[r²SCAN] AlCu in P2_13: density = 5.64 g/cm³, energy above competing phases = 72 meV/atom, cohesive energy = 3.91 eV/atom, states at Fermi level = 0.24 per eV per atom [observed: AlCu (η, C2/m): density 5.31 g/cm³]
[r²SCAN] Li2MgO4Si in I-42m: electronic permittivity = 2.62, lowest optical vibration at Γ = 280 cm⁻¹, highest vibration at Γ, with the longitudinal shift = 1001 cm⁻¹
[r²SCAN] rock-salt ThC in Fm-3m: theoretical band gap = 0.00 eV [observed: band gap 0 eV (a metal, no gap)]
[r²SCAN] BCsGeSi4 in Ama2: volume = 20.2 Å³ per atom
[r2SCAN+U] CoSnF6 in R-3: volume = 13.4 Å³ per atom [observed: volume 13.65 Å³/atom (diffraction)]
[r²SCAN] BH5Na2 in I-42d: energy of formation = -0.33 eV per atom
[HSE06] delafossite AgInO2 in R-3m: energy of formation = -1.07 eV per atom
[HSE06] F3Ni2O in Amm2: energy of formation = -1.99 eV per atom
[PBEsol+DMFT at 600 K] β-CrO4P, double counting: following, kelvin: 600: magnetic ions' share of the states at the poorer edge of the gap by DMFT, taken as 0 if there is no gap or a wide band sets it = 78 %
[PBE] In3Os in P4_2/mnm: net moment = 0.00 μB per atom
[r2SCAN+rVV10] Cu2FeRbS3 in Pmm2: largest atomic moment = 3.28 μB, magnetisation = 0.00 T, size of the spin polarisation at Fermi level = 0.0 %, lead of parallel spins over the best other order = -372 meV per magnetic atom
[PBE+U] CsFeO2 in Cc: volume = 19.1 Å³ per atom
[optB86b-vdW] AcCs2Te2 in R-3m: net moment = 0.00 μB per atom
[r²SCAN] Cl4CsMn in R-3: net moment = 0.67 μB per atom
[r²SCAN] BaNi4Si4 in I4/m: volume = 15.2 Å³ per atom
[PBE] InNTb3 in Pm-3m (remark: 4f levels left out): theoretical band gap = 0.00 eV
[PBE] B4DyNi4 in P4_2/nmc (remark: 4f moments left out): net moment = 0.00 μB per atom
[r²SCAN] Mn2NiSbZn in P-6m2: density = 7.29 g/cm³, energy above competing phases = 45 meV/atom, cohesive energy = 3.25 eV/atom, states at Fermi level = 0.36 per eV per atom
[r²SCAN] UNpO6 in Fm-3m: energy of formation = -3.08 eV per atom
[r²SCAN] chalcopyrite-type GeP2Zn: electronic permittivity by r2SCAN = 10.42 [observed: electronic permittivity 10.07 (chalcopyrite)]
[r²SCAN] YInN2 in Pna21: net moment = 0.00 μB per atom
[the Bethe-Salpeter equation (on r2SCAN's bands)] LiN6Na2O2Sc in C2/m: binding energy of the lowest singlet exciton by the Bethe-Salpeter equation = 2.522 eV, height of the first bright exciton above the lowest singlet = 2237 meV, separation of the lowest singlet from the first that isn't dark = 2237 meV, total oscillator strength of the first bright exciton = 0.33 per nm³, best-polarised oscillator strength of the first bright exciton = 1.0 per nm³, height of the lowest singlet exciton above the lowest triplet = 959.2 meV
[r2SCAN+rVV10] spinel Al2CdO4 in Fd-3m: volume = 10.4 Å³ per atom
[PBE] HfO2 in P-62m, compare: structure: volume in PBE = 10.01 Å³ per atom, formation energy in PBE = -3.287 eV per atom [observed: HfO2 (P21/c): volume 11.53 Å³/atom (diffraction); HfO2 (phase not stated): formation enthalpy -271.5 kcal/mol (298 K)]
[r²SCAN] Mn6ZnGaC2 in Fm-3m: volume = 12.4 Å³ per atom
[r2SCAN+rVV10] F3Tl in Pnma: shear modulus = 37 GPa, Young's modulus = 97 GPa
[HSE06] Li2ZnO2 in C2: energy of formation = -1.71 eV per atom
[r²SCAN] AuFe4NiPd2 in P4/mmm: largest atomic moment = 3.15 μB, magnetisation = 1.49 T, size of the spin polarisation at Fermi level = 55 %, lead of parallel spins over the best other order = 104 meV per magnetic atom
[r2SCAN+rVV10] I6KNb in R-3: net moment = 0.00 μB per atom
[r²SCAN] Mn3InO4 in P-43m: energy of formation = -1.67 eV per atom
[r2SCAN+U] Cs4Mo2O9 in P1: volume = 22.5 Å³ per atom
[PBE0] LiNdS2 in Pm (remark: 4f levels left out): band gap by PBE0 = 1.51 eV